Calculated properties

Heusler ScCo2Sn
functional: HSE03
remark: doubtful; without LO-TO splitting
highest zone-center phonon: 258 cm-1

AuPO4 (gold(III) phosphate) [C2/c]
functional: PET-OMAD-S (machine-learned potential)
remark: doubtful: it relaxed to a cell whose proportions differ from the given one's by over 8%; without LO-TO splitting
highest zone-center phonon: 1056 cm-1

YTlPbI6 [P312]
functional: DFT-HSE06
remark: without LO-TO splitting
highest zone-center phonon: 156 cm-1

SrCF [C2/m]
functional: DFT-PBEsol
remark: without LO-TO splitting
highest zone-center phonon: 1889 cm-1

Sb2Se2Te [R-3m], -3% uniaxial strain along [11-20]
functional: rVV10
remark: without LO-TO splitting
highest zone-center phonon: 182 cm-1

Al4PAs2Sb [Pmm2]
functional: GFN1-xTB (tight binding)
remark: without LO-TO splitting
highest zone-center phonon: 413 cm-1

PdAu2Zn2 [R-3m], at 3 GPa
functional: DFT-HSE06
remark: without LO-TO splitting
highest zone-center phonon: 183 cm-1

Be3N2 [P63/mmc]
functional: r²SCAN+D4
remark: without LO-TO splitting
highest zone-center phonon: 1134 cm-1

PbSi3CGe3 [Amm2], +0.75% biaxial strain in the (010) plane
functional: DFT-PBEsol
remark: without LO-TO splitting
highest zone-center phonon: 635 cm-1

Hg2SnSiBi4 [I-4]
functional: SevenNet-0 (machine-learned potential)
remark: without LO-TO splitting
highest zone-center phonon: 223 cm-1

Cu3AgCl4 [I-42m], -0.8% biaxial strain in the (001) plane
functional: DFT-r2SCAN
remark: without LO-TO splitting
highest zone-center phonon: 244 cm-1

CaLaIn4 [Imm2], -1% uniaxial strain along [100]
functional: DFT-r2SCAN
remark: without LO-TO splitting
highest zone-center phonon: 159 cm-1

GeSb2Se4 [R-3m], at 1 GPa
functional: DFT (LDA)
remark: without LO-TO splitting
highest zone-center phonon: 213 cm-1

HgZnSe2 [I-42d], at 4.5 GPa
functional: HISS
remark: without LO-TO splitting
highest zone-center phonon: 250 cm-1

AlInGa2S4Se2 [P1], +0.8% uniaxial strain along [010]
functional: DFT-HSE06
remark: without LO-TO splitting
highest zone-center phonon: 433 cm-1

ZrMo2O8 [C2/c], -2.25% uniaxial strain along [001], other dimensions held
functional: DFT-PBEsol
remark: without LO-TO splitting
highest zone-center phonon: 1004 cm-1

AuAg2 [C2/m], -0.75% biaxial strain in the (001) plane
functional: CHGNet 0.3.0 (machine-learned potential)
remark: without LO-TO splitting
highest zone-center phonon: 125 cm-1

cubic tantalum(IV) carbide, -1% biaxial strain in the (110) plane
functional: PET-OMat-S (machine-learned potential)
remark: without LO-TO splitting
highest zone-center phonon: 550 cm-1

InGa4P2Sb3 [R3m], at 4 GPa
functional: DFT-PBEsol
remark: without LO-TO splitting
highest zone-center phonon: 370 cm-1

TaNbCo6Al4 [I4/mmm]
functional: MACE-MPA-0 (machine-learned potential)
remark: without LO-TO splitting
highest zone-center phonon: 365 cm-1

ZrTi2Pt3Si3 [P3m1], +1% biaxial strain in the (0001) plane
functional: DFT-r2SCAN
remark: without LO-TO splitting
highest zone-center phonon: 336 cm-1

Tl2Ga2AlAs5 [R3m]
functional: PET-OMAD-S (machine-learned potential)
remark: without LO-TO splitting
highest zone-center phonon: 348 cm-1

La2Ag3AuSi4 [C222]
functional: DFT-HSE06
remark: without LO-TO splitting
highest zone-center phonon: 434 cm-1

ZnTe (zinc telluride) [F-43m], +1.5% shear strain between [110] and [001]
functional: DFT-PBEsol
remark: without LO-TO splitting
highest zone-center phonon: 184 cm-1
measured: unstrained ZnTe (zinc blende, F-43m): highest zone-centre phonon = 177 cm⁻¹ (single crystal, 300 K, off-resonance Raman)